First-principles data

formula & space group & system & observed & theory & calculated E$_g$ [eV] \\
\hline
ZnZr6N4 & Cmcm & - & - & r²SCAN+rVV10 & 0.00 \\
columbite CaNb$_2$O$_6$ & - & start: r²SCAN & - & GW (G0W0 from r²SCAN) & 5.81 \\
Ga$_4$TiO$_8$ & C2/m & - & - & an optimally tuned hybrid with spin-orbit coupling & 4.94 \\
alpha-TeO$_2$ & P4$_1$2$_1$2 & ISPIN = 1 & TeO2 (P43212): band gap = 3.69 eV (powder, 295 K, diffuse reflectance) & HSE06 & 4.15 \\
alpha-PbO2-type SnO2 & Pbcn & - & SnO2 (Pbcn): band gap = 3.74 eV (film, optical transmission) & HSE06 & 3.13 \\
Ti$_3$GaC & Cmcm & - & - & r2SCAN & 0.00 \\
chalcopyrite MgGeP$_2$ & - & start: r²SCAN & MgGeP2 (sphalerite, F-43m): band gap = 2.0 eV & GW (G0W0 from r²SCAN) & 2.31 \\
K2SeO4 & Pnma & - & - & HSE06 & 6.07 \\
Be$_8$Si$_8$Sb$_{15}$N & C2 & - & - & HSE06 & 0.59 \\
Sc$_{17}$TiMo$_3$O$_{36}$ & P1 & - & - & r2SCAN & 0.44 \\
Sr2Pt10H & Cmm2 & - & - & r2SCAN & 0.00 \\
Ti15SnS32 & R-3m & - & - & r²SCANh & 0.44 \\
Cs$_2$MoS$_4$ & Pnma & - & - & HSE06 & 2.59 \\
NaGa(SO$_4$)$_2$ & C2/m & - & - & HSE06 & 6.66 \\
Cd$_2$Zn$_2$Te$_3$Se & C2 & - & - & HSE06 & 1.76 \\
ScPt$_8$ & I4/mmm & - & - & PBEsol & 0.00 \\
YScSe$_2$ & R3m & - & - & r²SCAN+rVV10 & 0.00 \\
MgGeAs2 & I-42d & - & - & r2SCAN & 1.18 \\
Ba$_3$Nb$_{16}$O$_{23}$ & Cmmm & - & - & HSE06 & 0.00 \\
HfNiBi & F-43m & - & - & r²SCAN+rVV10 & 0.00 \\
GaPSe2S2 & C2 & - & - & HSE06+D3 & 2.52 \\
CuPN$_2$ & I-42d & - & - & HSE06 & 3.29 \\
La9In4 & I4/m & - & - & r2SCAN & 0.00 \\
Cu2ZnGeSe4 & I-4 & - & band gap = 1.38 eV (powder, diffuse reflectance) & DD-r²SCANH with spin-orbit coupling & 1.09 \\
BaMn$_2$O$_4$ & P2$_1$/c & - & - & r²SCAN+rVV10 & 2.22 \\
ordered Cd$_{0.2}$Zn$_{0.8}$S & I-4 & - & Cd0.2Zn0.8S (alloy, F-43m): band gap = 3.25 eV (film, 190 nm, optical absorption) & HSE06 & 3.04 \\
Ge4TeS3 & P-1 & - & - & HSE06 & 1.39 \\
Al$_2$Se$_2$S & Cc & - & - & HSE06 & 3.68 \\
SrMg$_{28}$CdZn$_2$O$_{32}$ & I4/mmm & - & - & r²SCANh & 4.72 \\
ReOs3 & P63/mmc & - & - & r2SCAN & 0.00 \\
Li2PbO3 & C2/c & - & - & HSE06 & 2.29 \\
Zn$_8$Sc$_{15}$GaO$_{32}$ & R-3m & ISPIN = 1 & - & HSE06 & 4.95 \\